Calculated properties

Formula, Space group, System, observed, Functional, Remark, Result
InGaN2 (indium gallium nitride), No. 156, -, "In0.5Ga0.5N (alloy, wurtzite, P63mc): band gap 1.75 eV (film, 295 K, optical absorption)", WC, -, calculated band gap 0.2 eV
Sc3AlN4 (scandium aluminum nitride), No. 12, (001)-plane biaxial strain: -0.8%, -, vdW-DF-cx, -, calculated smallest direct gap 1.376 eV
ZnTiCO, No. 160, (10-10)-plane biaxial strain: +1.5%, -, GGA-PBE, -, volume 13 Å³/atom
yttrium orthoaluminate perovskite, -, -, "formation enthalpy -1813.4 kJ/mol (perovskite, 298 K)", MACE-MPA-0+D3(BJ) (machine-learned potential), -, energy of formation -3.6 eV/atom
Sn3SSe5, No. 156, -, -, GGA-PBE, -, mean electron mass 0.30 m_e
intermetallic NiCu3, No. 47, -, -, DFT-LDA, -, volume 11 Å³/atom
Bi2Sb2Se3Te3, R3m, "+2% uniaxial strain along [1-100], other dimensions held", -, PBE+D3, -, calculated band gap 0.2 eV
intermetallic Fe3Co2, No. 69, (001)-plane biaxial strain: +2.25%, -, GGA-PBEsol, doubtful, density of states within about 0.2 eV of the Fermi level 1.129 states/eV per atom; energy relative to the unstrained cell 10.62 meV/atom
Mn8TlO13 (manganese thallium oxide), No. 148, -, -, PBE+U, -, lattice constant a 7.852 Å; lattice constant c 14.45 Å
TiTaSi2, Pm, -, -, PET-MAD-S 1.6 (machine-learned potential), without LO-TO splitting, top optical phonon 419 cm-1
L21 ScCu2In, -, -, -, PET-OMat-S (machine-learned potential), -, longitudinal speed of sound in a polycrystal 4.667 km/s; transverse speed of sound in a polycrystal 2.526 km/s; elastic Debye temperature 330.0 K
marcasite-type OsAs2, -, (010)-plane biaxial strain: +1.5%, "unstrained OsAs2 (Pnnm): band gap 0.9 eV (powder, 300 K, optical reflectance)", HSE06@PBE, -, calculated band gap 1.2 eV
intermetallic Ru2PtNi, No. 156, -, -, DFT-LDA, -, density of states within about 0.2 eV of the Fermi level 1.363 states/eV per atom; mean Fermi velocity 3.029 10⁵ m/s
In2AlAs3 (indium aluminum arsenide), No. 156, with the lattice vectors of In2AlSb3, -, GGA-PBEsol, -, mean distance to the nearest neighbour 2.722 Å; mean distance from the As site to its 4 nearest neighbours 2.772 Å
W3MoTe8 (tungsten molybdenum telluride), No. 25, "+3% (010) biaxial strain, out-of-plane dimension fixed", -, HSE06@PBE, -, calculated band gap 1.0 eV
In4Se3S, No. 8, -, -, PBE+D3(BJ), -, hole mass (harmonic mean over directions) 0.132 m_e